First-principles data

KBaMo6S6 (space group P-6) by DFT-HSE06 -> formation energy from the elements -0.97 eV atom⁻¹
tetragonal CdAl2Se4 (space group I-4, tetragonal), on the lattice of CdAl2S4 by DFT-r2SCAN -> directionally averaged hole effective mass (harmonic mean) 0.399 m₀
orthorhombic MoW3S8 (space group Imm2, orthorhombic), -1.5% uniaxial strain along [100], other dimensions held by rev-vdW-DF2 -> computed bandgap energy 0.93 eV; vs measured: Mo0.25W0.75S2 (alloy, P63/mmc): band gap = 2.27 eV (1 layer, 300 K, scanning tunnelling spectroscopy)
orthorhombic SrBi2S4 (space group Cmcm, orthorhombic) by TPSS -> onset energy of strong light absorption (abs. coeff. 10/μm) 2.089 eV, reflectivity R(λ = 589 nm) 40.89 %, index of refraction at 589 nm 4.489, k at 589 nm 0.500, index of refraction at 193 nm 1.375, k at 193 nm 1.480
LiIn7 (space group Fm-3m) by r2SCAN-L (remark: doubtful) -> D(E) averaged from about 0.2 eV below to about 0.2 eV above E_F 0.425 states/eV per atom
rhombohedral Al8As7Sb (space group R3, rhombohedral) by DFT-PBEsol -> bulk modulus 69 GPa
Mo2Ru (space group I4/mmm) by RPA@r2SCAN -> formation energy from the elements 0.22 eV atom⁻¹
orthorhombic Hg3STe2 (space group Imm2, orthorhombic) by PET-OMAD-S (machine-learned potential) -> bulk modulus 45 GPa
tetragonal Mn2IrRh2PtAl2 (space group P-4m2, tetragonal) by DFT-r2SCAN -> bulk modulus 208 GPa
trigonal InScN2 (space group P-3m1, trigonal) by DFT (LDA) -> formation energy from the elements -1.07 eV atom⁻¹
trigonal Ca2NiPtO6 (space group P-3m1, trigonal) by DD-PBE0 -> computed smallest direct gap 2.709 eV
trigonal Ga2B2NP3 (space group P3m1, trigonal) by DFT-r2SCAN -> D(E) averaged from about 0.2 eV below to about 0.2 eV above E_F 0.089 states/eV per atom